Crystal & Symmetry & Case & Method & Remark & Result & observed \\
\hline
MgAsP & C222 & +0.75% shear strain between [001] and [010] & HSE06 hybrid DFT & - & calculated min. direct gap 1.758 eV; median optical excitation energy 4.961 eV; E$_{strained}$ − E$_{unstrained}$ 0.122 meV atom⁻¹; shear stress 0.228 GPa & - \\
BaLuO$_{6}$I & P312 & - & HSE06 hybrid DFT & - & calculated min. direct gap 3.998 eV & - \\
WSSe & Pm & - & GFN1-xTB (tight binding) & doubtful: it relaxed to a cell whose proportions differ from the given one's by over 8% & calculated min. direct gap 1.612 eV & WSSe (alloy, P63/mmc): optical gap 1.77 eV (1 layer, micro-photoluminescence peak) \\
PbMgSe$_{2}$ & Pmmn & - & DSH & - & calculated min. direct gap 2.027 eV; median optical excitation energy 4.122 eV & - \\
Cs$_{2}$Hg$_{2}$Br$_{2}$I$_{3}$Cl & Pm & -1.6% uniaxial strain along [001] & GW (G0W0 from HSE06) & - & calculated min. direct gap 4.351 eV & - \\
sulfur(VI) oxide & P2$_{1}$/c & +1% biaxial strain in the (001) plane & HSE06+D3(BJ) & - & calculated min. direct gap 7.555 eV; median optical excitation energy 13.14 eV & - \\
C11H7N & P21 & +2.25% biaxial strain in the (001) plane & rVV10 & - & calculated min. direct gap 2.597 eV & - \\
InGa$_{3}$AsP$_{3}$ & Amm2 & - & HSE06 hybrid DFT & - & calculated min. direct gap 1.444 eV & - \\
InBAl2N4 & P3m1 & - & GW (G0W0 from HSE06) & - & calculated min. direct gap 2.643 eV & - \\
C10H10I2CdN6O2 & P-1 & - & HSE06+D3(BJ) & - & calculated min. direct gap 2.778 eV; orientationally averaged effective hole mass (harmonic average) 0.814 mₑ & - \\
CaPb$_{2}$Hf$_{3}$O$_{9}$ & Cmmm & at 4.5 GPa & r2SCAN+rVV10 & - & calculated min. direct gap 3.601 eV & - \\
C$_{8}$H$_{9}$NSe & P-1 & +0.75% biaxial strain in the (001) plane & HSEsol & - & calculated min. direct gap 2.867 eV & - \\
CdPb$_{4}$S$_{5}$ & I4/mmm & +1% uniaxial strain along [100] & evGW@r2SCAN & - & calculated min. direct gap 1.343 eV & - \\
GeO2 & C2/m & +1% uniaxial strain along [001], other dimensions held & HSE06 hybrid DFT & - & calculated min. direct gap 5.557 eV; E$_{strained}$ − E$_{unstrained}$ 0.303 meV atom⁻¹; uniaxial stress σ (positive in tension) 0.458 GPa & unstrained GeO2 (rutile, P42/mnm): band gap 4.6 eV (single crystal, spectroscopic ellipsometry) \\
carbon dioxide-III & - & at 2 GPa & DD-RSH-CAM & - & calculated min. direct gap 12.77 eV & - \\
CdB2O4 & I4/m & on the lattice of MgB2O4 & HSE06 hybrid DFT & - & calculated min. direct gap 5.557 eV; orientationally averaged effective hole mass (harmonic average) 1.373 mₑ & - \\
Ga2AlB2N5 & Imm2 & - & DFT-LDA & - & calculated min. direct gap 2.920 eV & - \\
ordered Mg$_{0.25}$Hg$_{0.75}$S & C2/m & on the lattice of MgHg3Se4 & evGW0@r2SCAN & - & calculated min. direct gap 2.070 eV & - \\
ordered In$_{0.2}$Ga$_{0.2}$Al$_{0.6}$P & No. 160 & - & r2SCAN meta-GGA & - & calculated min. direct gap 1.743 eV & - \\
elemental chlorine & Cmce & - & HSE06+D3 & - & calculated min. direct gap 4.402 eV & - \\
MgAg2F8 & I422 & - & HSE06 hybrid DFT & - & calculated min. direct gap 3.271 eV; median optical excitation energy 6.286 eV & - \\
SnGeO3 & R-3 & +1% uniaxial strain along [11-20] & rev-vdW-DF2 & - & calculated min. direct gap 2.908 eV & - \\
Cu$_{4}$ZnCdSn$_{2}$S$_{8}$ & C2 & -2% biaxial strain in the (001) plane & HSEsol & - & calculated min. direct gap 1.300 eV & - \\
SrSiF6 & R-3 & - & HSE06 hybrid DFT & doubtful: it relaxed to a cell whose proportions differ from the given one's by over 8% & calculated min. direct gap 9.538 eV; median optical excitation energy 20.46 eV & - \\
zinc orthogermanate & I-42d & at 2.5 GPa & DD-r2SCANH & - & calculated min. direct gap 5.048 eV & Zn2GeO4 (R-3) at ambient pressure: band gap 4.4 eV (powder, diffuse reflectance) \\
Mg$_{4}$HfTiO$_{8}$ & P-1 & - & HSE06 hybrid DFT & - & calculated min. direct gap 4.618 eV & - \\
helium & P6$_{3}$/mmc & - & DD-r2SCANH & - & calculated min. direct gap 28.76 eV & - \\
Na$_{2}$InBiCl$_{6}$ & R3 & - & HSE06 hybrid DFT & - & calculated min. direct gap 3.935 eV; orientationally averaged effective hole mass (harmonic average) 1.139 mₑ & - \\
C$_{6}$H$_{8}$O$_{4}$ & P1 & at 4 GPa & DD-r2SCANH & doubtful: the cell's symmetry or starting geometry may have kept it from a lower structure & calculated min. direct gap 6.848 eV & - \\
NiAs-type MgTe & P63/mmc & +1.5% biaxial strain in the (0001) plane & LDA (VWN) & - & calculated min. direct gap 1.416 eV & unstrained MgTe (F-43m): band gap 3.6 eV \\
LaTaO4 & P-4m2 & - & PBE0@PBE & - & calculated min. direct gap 5.196 eV & - \\
Sr$_{4}$Zr$_{3}$O$_{10}$ & I4/mmm & +3% uniaxial strain along [100], other dimensions held & TM & - & calculated min. direct gap 3.502 eV & - \\